{"formula": "orthorhombic CdZnS2", "sg": "No. 31", "case": "(110) facet, 13.7 Å thick", "xc": "N12-SX", "valence band maximum below the vacuum level [eV]": 6.43}
{"formula": "trigonal Ga2AlN3", "sg": "No. 157", "case": "Sn(Ga) (site 1 of 2), site fraction 1/12", "xc": "r2SCAN", "calculated width of the largest electronic gap close to E_F [eV]": 2.599, "calculated occupied-unoccupied gap [eV]": 0.000, "expt.": "Ga2AlN3 (alloy, P63mc): band gap = 4.09 eV (film, photoluminescence peak)"}
{"formula": "NbSi", "sg": "P213", "case": "(001) surface, 10.0 Å film", "xc": "WC", "calculated electronic band gap [eV]": 0.00}
{"formula": "tetragonal MnFeAl2", "sg": "No. 119", "case": "Ge(Al) (site 2 of 2), site fraction 1/18", "xc": "PBEsol", "density of states N(E) averaged over approximately E_F ± 0.4 eV [states/eV per atom]": 0.749, "spin polarisation in the vicinity of the Fermi level [%]": -36.78, "net spin magnetization integrated over the cell [μB]": 40.41, "highest spin moment of any atom [μB]": 2.493}
{"formula": "monoclinic Ti3NiAg2Al15", "sg": "No. 8", "xc": "LDA", "remark": "doubtful: it includes the strain energy of another functional's geometry", "enthalpy of mixing ΔH_mix from the R3m end members TiNiAl5 and TiAgAl5 [meV per atom]": 14.52}
{"formula": "Cd2Hg2S3Te", "sg": "Pm", "xc": "r2SCAN0", "calculated width of the largest electronic gap close to E_F [eV]": 1.347, "calculated occupied-unoccupied gap [eV]": 1.347}
{"formula": "tetragonal Ti2ZnSb3", "sg": "No. 115", "case": "neutral Zn(Sb) (5-fold site), 24-atom host supercell", "xc": "HSE06", "density of states N(E) averaged over approximately E_F ± 0.4 eV [states/eV per atom]": 0.506}
{"formula": "CoVO4", "sg": "C2/m", "case": "(001) surface, 17.8 Å film", "xc": "HISS", "remark": "doubtful: it includes the strain energy of another functional's geometry", "γ_surf [J/m²]": 1.02}
{"formula": "tetragonal Ag4Cu", "sg": "No. 87", "case": "(101) facet, 10.0 Å thick", "xc": "PBEsol", "E_vac − E_F [eV]": 4.15}
{"formula": "rhombohedral In2Ga3Al3N8", "sg": "No. 160", "case": "C(N) (site 1 of 8), 3.12% C-doped", "xc": "CAM-B3LYP", "calculated width of the largest electronic gap close to E_F [eV]": 0.752, "calculated occupied-unoccupied gap [eV]": 0.000, "highest spin moment of any atom [μB]": 0.309}
{"formula": "hexagonal VIn7Se8", "sg": "No. 187", "case": "closely spaced impurity pair", "xc": "LDA", "remark": "doubtful: it includes the strain energy of another functional's geometry", "pair interaction energy (negative = attractive) [eV]": -0.246}
{"formula": "tetragonal NiPt", "sg": "No. 141", "case": "(001) facet, 9.5 Å thick", "xc": "PBEsol+DMFT", "calculated electronic band gap [eV]": 0.00, "expt.": "bulk Pt0.5Ni0.5 (alloy, disordered fcc, Fm-3m): band gap = 0 eV (a metal, no gap)"}